According to HSE06, trigonal BaZnCu2P2 (P-3m1) has a volume of 18 Å³/atom.
At the HSE06 level, rhombohedral erbium orthoaluminate (R-3c) shows a net moment of 0.6 μB/atom.
At the sX-LDA level, trigonal RbYS2 (P-3m1) shows a volume of 26 Å³/atom. When RbYS2 (R-3m) is measured, the volume is 26.95 Å³/atom (302 K, diffraction).
According to PET-OMat-S (machine-learned potential), rhombohedral Sr2BN2Br (R-3m) has an energy of formation of -1.5 eV/atom.
According to PBEsol, rhombohedral CsCP (R3m) has a volume of 39 Å³/atom.
According to DSH+SOC, rhombohedral BeCdZn2S4 (R3m) has a computed smallest direct gap of 3.378 eV.
According to r2SCAN, tetragonal Ta8Al (I4/mmm) (+0.5% (001) biaxial strain) has a lattice constant a of 9.728 Å, a lattice constant c of 3.404 Å, a density of 15.20 g/cm³, a mean distance to the nearest neighbour of 2.844 Å, a shortest distance from Al to its first shell of neighbours of 2.845 Å and a longest distance from Al to its first shell of neighbours of 2.845 Å.
At the optB88-vdW level, cubic IrGa2 (Fm-3m) shows an energy of formation of -0.3 eV/atom.
At the r²SCAN+D3(BJ) level, rhombohedral HfSn2Se6 (R-3) shows a volume of 26 Å³/atom.
At the r2SCAN level, rhombohedral TaNb5N6 (R32) shows a density of states within about 0.4 eV of the Fermi level of 0.113 states/eV per atom.
At the r2SCAN level, tetragonal CaYRh2 (P4/mmm) shows a volume of 20 Å³/atom.
At the r²SCAN+D3(BJ) level, orthorhombic Pt3Au6Zn2Hg (Cmm2) shows a density of states within about 0.4 eV of the Fermi level of 0.288 states/eV per atom and an energy of mixing from PtAu2Zn and PtAu2Hg in the P4mm structure of 21.00 meV/atom.
At the r2SCAN level, hexagonal Zr3Co2In3 (P-62m) shows an energy of formation of -0.4 eV/atom.
At the GW (G0W0 from r²SCAN) level, trigonal MgZn3Se2Te2 (P3m1) (-3.6% biaxial strain parallel to (0001), zero out-of-plane strain) shows a computed smallest direct gap of 2.117 eV.
According to r2SCAN, rhombohedral Ba3In4O9 (R-3) has a mean electron mass of 0.27 m_e.
According to r²SCAN+SOC, V3Rh5 (Amm2) has a volume of 13 Å³/atom.
According to PBEsol, Ge2Sn2S3Se (Cm) has an energy of formation of -0.4 eV/atom.
At the r2SCAN level, trigonal CdZn2SeTe2 (P3m1) shows a volume of 29 Å³/atom.
According to PBEsol, hexagonal Zr2Zn (P63/mmc) has a density of states within about 0.2 eV of the Fermi level of 1.446 states/eV per atom, a Drude plasma energy (mean over directions) of 3.720 eV, a Drude plasma energy (in the basal plane) of 3.700 eV, a Drude plasma energy (along c) of 3.761 eV, a resistivity times mean free path, ρλ (mean over directions) of 10.43 10⁻¹⁶ Ω m² and a resistivity times mean free path, ρλ (in the basal plane) of 10.55 10⁻¹⁶ Ω m².
At the WC level, LiGeP (R3m) shows a volume of 19 Å³/atom.
According to PBEsol, monoclinic KRbLaBiSe4 (P2/m) has a static permittivity of 24.
At the r2SCAN level, hexagonal lanthanum yttriate (P63/mmc) shows an energy of formation of -3.8 eV/atom.
According to r2SCAN, orthorhombic magnesium selenate (Pmn21) (remark: without LO-TO splitting) has a top optical phonon of 948 cm-1.
According to PBEsol, InAlPAs (P3m1) has an energy of formation of -0.3 eV/atom.